## BaCd<sub>2</sub>P<sub>2</sub> in P-3m1
HSE results
computed E<sub>gap</sub>: 1.4 eV
observed: band gap = 1.46 eV (powder, photoluminescence)

## Sb<sub>2</sub>Se<sub>2</sub>Te, 2D slab, +1.5% biaxial strain in its plane
SCAN results
computed E<sub>gap</sub>: 0.7 eV

## alpha-quartz SiO2 in P3221, -1% biaxial strain in the (0001) plane
DFT-LDA results
computed E<sub>gap</sub>: 7.1 eV
observed: unstrained SiO2 (quartz, P3121): band gap = 9.0 eV (approximate)

## Al<sub>5</sub>InSb<sub>6</sub> in P31m, +2% biaxial strain in the (0001) plane
HSE06@PBE results
computed E<sub>gap</sub>: 1.2 eV